First-principles data

wurtzite H4NF by PBE → cell length a 4.454 Å, c 7.233 Å, mass per unit volume 0.990 g cm⁻³, mean NN distance 1.159 Å [measured: a = 4.439, c = 7.165 Å (wurtzite, 298 K), density = 1.009 g/cm³ (solid, 298 K)]
monoclinic GeSiN2O (Cm, no. 8), -1.5% axial strain in the [010] direction by PBE → cell length a 5.716 Å, b lattice parameter 9.062 Å, c 5.057 Å, mass per unit volume 3.670 g cm⁻³, mean NN distance 1.726 Å, minimum first-shell coordination distance d_min of Ge 1.786 Å
monoclinic Ni6Pt7Co (C2/m, no. 12), +1.5% axial strain in the [001] direction by LDA → cell length a 8.008 Å, b lattice parameter 3.739 Å, c 12.02 Å, mass per unit volume 16.71 g cm⁻³, mean NN distance 2.569 Å, minimum first-shell coordination distance d_min of Ni 2.567 Å
TaNbMo2Al12 (Pmmm), +1.5% biaxial strain in the (001) plane by r²SCAN → cell length a 3.848 Å, b lattice parameter 7.775 Å, c 8.349 Å, mass per unit volume 5.249 g cm⁻³, mean NN distance 2.723 Å, minimum first-shell coordination distance d_min of Mo 2.662 Å
orthorhombic NiZrSi2 (Pmn21, no. 31), (100) in-plane biaxial strain of -1.5% by PBEsol → cell length a 3.898 Å, b lattice parameter 5.560 Å, c 5.100 Å, mass per unit volume 6.193 g cm⁻³, mean NN distance 2.442 Å, minimum first-shell coordination distance d_min of Zr 2.654 Å
HfZrO4 (Pmmn), +1.6% biaxial strain in the (001) plane by LDA → cell length a 3.601 Å, b lattice parameter 3.601 Å, c 10.13 Å, mass per unit volume 8.438 g cm⁻³, mean NN distance 2.077 Å, minimum first-shell coordination distance d_min of Hf 2.072 Å
rhombohedral Zr6CN3 (R3, no. 146), (0001) in-plane biaxial strain of -3% by r²SCAN → cell length a 5.504 Å, c 16.15 Å, mass per unit volume 7.068 g cm⁻³, mean NN distance 2.249 Å, minimum first-shell coordination distance d_min of Zr 2.244 Å, longest center-to-vertex distance in the Zr coordination polyhedron 2.297 Å
tetragonal InCdLa6C2 (P4/mmm, no. 123), (110) in-plane biaxial strain of +1.6% by PBEsol → cell length a 5.175 Å, c 10.47 Å, mass per unit volume 6.424 g cm⁻³, mean NN distance 2.798 Å, minimum first-shell coordination distance d_min of Cd 3.607 Å, longest center-to-vertex distance in the Cd coordination polyhedron 3.711 Å
trigonal CrMoW2N4 (P-3m1, no. 164), -2% axial strain in the [0001] direction by r²SCAN (remark: doubtful) → cell length a 2.848 Å, c 10.87 Å, mass per unit volume 12.44 g cm⁻³, mean NN distance 2.117 Å, minimum first-shell coordination distance d_min of N 2.078 Å, longest center-to-vertex distance in the N coordination polyhedron 2.214 Å
monoclinic PtTaSe4 (P2/m, no. 10), pressurized to 3 GPa by PBE+D3(BJ) → cell length a 5.525 Å, b lattice parameter 3.590 Å, c 6.184 Å, mass per unit volume 9.368 g cm⁻³, mean NN distance 2.546 Å, minimum first-shell coordination distance d_min of Ta 2.549 Å
rhombohedral SnGeBi2Te5 (R3m, no. 160), (0001) in-plane biaxial strain of -1.5% by rev-vdW-DF2 → cell length a 4.287 Å, c 55.18 Å, mass per unit volume 7.077 g cm⁻³, mean NN distance 3.015 Å, minimum first-shell coordination distance d_min of Ge 2.858 Å, longest center-to-vertex distance in the Ge coordination polyhedron 3.235 Å
rhombohedral GaSbP6 (R3m, no. 160) by PBEsol → cell length a 7.267 Å, c 9.821 Å, mass per unit volume 4.185 g cm⁻³, mean NN distance 2.318 Å, minimum first-shell coordination distance d_min of Sb 2.596 Å, longest center-to-vertex distance in the Sb coordination polyhedron 2.794 Å
W2IrPt (Pmm2) by r²SCAN → cell length a 2.758 Å, b lattice parameter 4.471 Å, c 4.900 Å, mass per unit volume 20.75 g cm⁻³, mean NN distance 2.743 Å, minimum first-shell coordination distance d_min of Pt 2.744 Å
Bi4Te3Se3, sheet by PBE → cell length a 4.299 Å, b lattice parameter 7.454 Å, mean NN distance 2.979 Å, thickness t measured between outermost atomic centres 7.443 Å, minimum first-shell coordination distance d_min of Se 2.874 Å, longest center-to-vertex distance in the Se coordination polyhedron 3.159 Å
monoclinic WGeSi (Cm, no. 8), +1.6% axial strain in the [001] direction by PBEsol → cell length a 8.626 Å, b lattice parameter 3.243 Å, c 12.84 Å, mass per unit volume 11.02 g cm⁻³, mean NN distance 2.627 Å, minimum first-shell coordination distance d_min of W 2.603 Å
MoFeAl6 (C2/m), +2.4% biaxial strain in the (100) plane by PBEsol → cell length a 8.846 Å, b lattice parameter 3.717 Å, c 7.979 Å, mass per unit volume 4.460 g cm⁻³, mean NN distance 2.682 Å, minimum first-shell coordination distance d_min of Mo 2.729 Å
InF3 (R-3c), started as R-3c by PBEsol → cell length a 5.343 Å, c 14.51 Å, mass per unit volume 4.773 g cm⁻³, mean NN distance 2.079 Å, shortest interatomic distance involving In 2.079 Å [measured: a = 5.419, c = 14.43 Å (VF3 type), density = 4.39 g/cm³ (hexagonal, 298 K)]
NiAs-type CuSn (P63/mmc, no. 194) by r²SCAN → cell length a 4.143 Å, c 5.004 Å, mass per unit volume 8.135 g cm⁻³, mean NN distance 2.601 Å, minimum first-shell coordination distance d_min of Cu 2.502 Å, longest center-to-vertex distance in the Cu coordination polyhedron 2.700 Å [measured: a = 4.19, c = 5.086 Å (NiAs type)]
tetragonal LuLaMgO4 (I4mm, no. 107) by PBEsol → cell length a 3.799 Å, c 11.92 Å, mass per unit volume 7.762 g cm⁻³, mean NN distance 2.036 Å
alpha-cristobalite SiO2 by PBEsol → cell length a 5.047 Å, c 7.038 Å, mass per unit volume 2.226 g cm⁻³, mean NN distance 1.620 Å [measured: a = 4.97, c = 6.94 Å (low-cristobalite), density = 2.3 g/cm³ (cristobalite, tetragonal)]
orthorhombic HfSi3C2Ge2 (Amm2, no. 38), pressurized to 10 GPa by PBEsol → cell length a 3.711 Å, b lattice parameter 5.994 Å, c 10.78 Å, mass per unit volume 5.984 g cm⁻³, mean NN distance 2.003 Å, average nearest-neighbor distance at the 2-coordinate Hf site 2.077 Å
tetragonal ZnSnCd2O4 (P4mm, no. 99) by PBE → cell length a 4.019 Å, c 7.716 Å, mass per unit volume 6.301 g cm⁻³, mean NN distance 2.163 Å
cubic Cr (Im-3m, no. 229) by PBEsol → cell length a 2.813 Å, mass per unit volume 7.762 g cm⁻³, mean NN distance 2.436 Å [measured: a = 2.885 Å (bcc), density = 7.19 g/cm³ (bcc, 293 K)]
orthorhombic AlGaInAs3 (Pmm2, no. 25), -0.75% axial strain in the [001] direction by PBEsol → cell length a 4.120 Å, b lattice parameter 12.38 Å, c 5.766 Å, mass per unit volume 4.928 g cm⁻³, mean NN distance 2.486 Å, minimum first-shell coordination distance d_min of As 2.450 Å
tetragonal MoTaC2 (P4/mmm, no. 123), +2% axial strain in the [110] direction by PBE → cell length a 3.153 Å, c 4.412 Å, mass per unit volume 11.39 g cm⁻³, mean NN distance 2.203 Å, minimum first-shell coordination distance d_min of Ta 2.203 Å, longest center-to-vertex distance in the Ta coordination polyhedron 2.256 Å
orthorhombic V2MoNbO8 (Pmmm, no. 47), (001) in-plane biaxial strain of -1.6% by PBE → cell length a 2.877 Å, b lattice parameter 6.563 Å, c 6.802 Å, mass per unit volume 5.415 g cm⁻³, mean NN distance 1.953 Å, minimum first-shell coordination distance d_min of Nb 1.978 Å
tetragonal AlNaSi (P4/nmm, no. 129), -0.75% axial strain in the [001] direction by PBEsol → cell length a 4.108 Å, c 7.243 Å, mass per unit volume 2.120 g cm⁻³, mean NN distance 2.734 Å, minimum first-shell coordination distance d_min of Na 3.084 Å, longest center-to-vertex distance in the Na coordination polyhedron 3.514 Å [measured: unstrained AlNaSi (tetragonal anti-PbFCl type, P4/nmm): a = 4.125, c = 7.368 Å (single crystal, single-crystal X-ray diffraction)]
GeSiO4 (C2) by PBE → cell length a 8.983 Å, b lattice parameter 5.089 Å, c 8.480 Å, mass per unit volume 2.822 g cm⁻³, mean NN distance 1.678 Å, β angle of the conventional unit cell 90.93 degrees
Ba2LaCu3O7 (Pmmm), +1% biaxial strain in the (001) plane by r²SCAN → cell length a 3.920 Å, b lattice parameter 3.965 Å, c 11.66 Å, mass per unit volume 6.560 g cm⁻³, mean NN distance 2.119 Å, minimum first-shell coordination distance d_min of La 2.506 Å [measured: Ba2LaCu3O7 (Pmmm): a = 3.897, b = 3.934, c = 11.791 Å (X-ray powder diffraction, on the paper's own axes)]
orthorhombic NbTaN2 (Pmm2, no. 25), pressurized to 3 GPa by PBEsol → cell length a 2.856 Å, b lattice parameter 2.921 Å, c 5.057 Å, mass per unit volume 11.88 g cm⁻³, mean NN distance 2.201 Å, minimum first-shell coordination distance d_min of N 2.193 Å
orthorhombic Ru3Gd2Ge5 (Ibam, no. 72) by PBE+U → cell length a 9.931 Å, b lattice parameter 12.53 Å, c 5.814 Å
monoclinic Ti2ZrHfO8 (P2, no. 3) by PBEsol → cell length a 5.468 Å, b lattice parameter 5.481 Å, c 5.746 Å, mass per unit volume 5.390 g cm⁻³, mean NN distance 1.946 Å, β angle of the conventional unit cell 118.0 degrees